{"formula": "GeK₄P₄S₁₂", "sg": "No. 15", "xc": "r²SCAN", "lattice constant a [Å]": 12.303, "lattice constant b [Å]": 7.932, "lattice constant c [Å]": 23.421, "cell angle β [degrees]": 100.45}
{"formula": "BaCrO4", "sg": "Pnma", "xc": "revPBE+D3", "elastic constant C33 [GPa]": 89.6, "elastic constant C44 [GPa]": 0.5, "elastic constant C66 [GPa]": 13.2}
{"formula": "hauerite (manganese disulfide)", "xc": "r2SCAN0", "formation energy [eV per atom]": -0.91, "observed": "formation enthalpy -223.8 kJ/mol (hauserite, 298.15 K)"}
{"formula": "Cs2SO4", "sg": "Pnma", "xc": "revPBE", "volume [Å³ per atom]": 23.6, "observed": "volume 20.13 Å³/atom (diffraction)"}
{"formula": "CaZnOS (calcium zinc oxysulfide)", "sg": "No. 186", "xc": "r²SCAN", "volume [Å³ per atom]": 17.2}
{"formula": "LiI", "sg": "Fm-3m", "xc": "revPBE+D3", "bulk modulus [GPa]": 26, "observed": "bulk modulus 16.8 GPa (piston volume)"}
{"formula": "OsO₄ (osmium(VIII) oxide)", "sg": "No. 15", "xc": "r2SCANh", "formation energy [eV per atom]": -0.93, "observed": "formation enthalpy -93.6 kcal/mol (298 K)"}
{"formula": "FeB-type lanthanum monosilicide", "xc": "GGA-PBEsol", "formation energy [eV per atom]": -0.78, "observed": "formation enthalpy -130 kJ/mol (298 K)"}
{"formula": "Fe₂As (diiron arsenide)", "sg": "No. 129", "xc": "rVV10", "magnetic moment [μB per atom]": 1.11}
{"formula": "B2 HfRu", "xc": "BEEF-vdW", "magnetic moment [μB per atom]": 0.00}
{"formula": "Ca₃LiO₆Os", "sg": "No. 167", "xc": "GGA-PBE", "longitudinal speed of sound [km/s]": 5.84, "transverse speed of sound [km/s]": 3.28, "Debye temperature [K]": 468}
{"formula": "chalcopyrite zinc tin arsenide", "sg": "No. 122", "case": "r2SCAN+rVV10 optimized structure", "xc": "r2SCAN+rVV10 with independent particles and r2SCAN+rVV10's gap", "electronic permittivity": 14.1, "observed": "electronic permittivity 13 (in the basal plane)"}
{"formula": "Al₂Fe₃Si₄", "sg": "No. 63", "xc": "revTPSS", "magnetic moment [μB per atom]": 0.00}
{"formula": "Ag2PdO2", "sg": "Immm", "xc": "revTPSS", "volume [Å³ per atom]": 13.3, "observed": "volume 13.56 Å³/atom (diffraction)"}
{"formula": "Ru2VGe", "sg": "Fm-3m", "xc": "AM05", "calculated band gap [eV]": 0.00}
{"formula": "infinite-layer LaNiO₂", "xc": "MS2", "lattice constant a [Å]": 3.941, "lattice constant c [Å]": 3.333, "observed": "a = 3.958, c = 3.363 Å (infinite-layer tetragonal, 300 K, powder XRD)"}
{"formula": "rock salt cadmium(II) oxide", "xc": "r2SCAN0", "remark": "of the electrons alone, at long wavelengths", "refractive index": 2.17, "birefringence": 0.000, "observed": "refractive index 2.49 (NaCl type, average over various wavelengths)"}
{"formula": "Y₃Fe₅O₁₂ (YIG)", "sg": "No. 230", "xc": "rVV10", "spin moment of Fe [μB]": 3.49, "observed": "ordered moment 3.75 μB (garnet, for Fe, octahedral (a) site, polarized neutron diffraction)"}
{"formula": "marcasite-type As₂Os", "xc": "HSE06+D3", "formation energy [eV per atom]": -0.43}
{"formula": "As₂O₅ (arsenic(V) oxide)", "sg": "No. 19", "xc": "revTPSS", "formation energy [eV per atom]": -1.10, "observed": "formation enthalpy -924.9 kJ/mol (orthorhombic, 298.15 K)"}
{"formula": "Na", "sg": "Im-3m", "xc": "vdW-DF2", "elastic constant C33 [GPa]": 9.0, "elastic constant C44 [GPa]": 6.1, "elastic constant C66 [GPa]": 6.1, "observed": "C44 4.2 GPa (bcc)"}
{"formula": "MnBr2", "sg": "P-3m1", "xc": "BLYP", "remark": "it relaxed far from the starting structure", "formation energy [eV per atom]": -0.86, "observed": "formation enthalpy -91 kcal/mol (298 K)"}
{"formula": "L21 Co₂SnTi", "xc": "BLYP", "volume [Å³ per atom]": 14.7, "observed": "volume 13.96 Å³/atom (diffraction)"}
{"formula": "Ag₂KS₃Sb", "sg": "No. 2", "xc": "LAK", "calculated least direct gap [eV]": 2.41}
{"formula": "GeNa₂S₄Sr", "sg": "No. 161", "xc": "HSE06+D3", "formation energy [eV per atom]": -1.40}
{"formula": "K₂Mg(CO₃)₂ (potassium magnesium carbonate)", "sg": "No. 166", "xc": "revPBE+D3", "elastic constant C33 [GPa]": 56.6, "elastic constant C44 [GPa]": 9.7, "elastic constant C66 [GPa]": 55.1}
{"formula": "lorándite AsS₂Tl", "xc": "rVV10", "volume [Å³ per atom]": 26.8, "observed": "volume 25.76 Å³/atom (diffraction)"}
{"formula": "NH₄Cl (ammonium chloride)", "sg": "No. 215", "xc": "B3LYP", "calculated least direct gap [eV]": 6.46}
{"formula": "Be2C", "sg": "Fm-3m", "xc": "vdW-DF-cx", "volume [Å³ per atom]": 6.8, "observed": "volume 6.77 Å³/atom (diffraction)"}
{"formula": "perovskite calcium tin oxide", "xc": "B3LYP", "lattice constant a [Å]": 5.723, "lattice constant b [Å]": 7.960, "lattice constant c [Å]": 5.555, "observed": "a = 3.92 Å (perovskite, cubic or pseudocubic perovskite cell, on the paper's own axes)"}
{"formula": "BaSO₄ (barium sulfate)", "sg": "No. 62", "xc": "HSE", "calculated least direct gap [eV]": 8.13}
{"formula": "yellow-phase cesium tin triiodide", "xc": "r2SCAN+D4", "lattice constant a [Å]": 10.505, "lattice constant b [Å]": 4.745, "lattice constant c [Å]": 17.835, "observed": "a = 10.35, b = 4.763, c = 17.684 Å (300 K, X-ray diffraction, on the paper's own axes)"}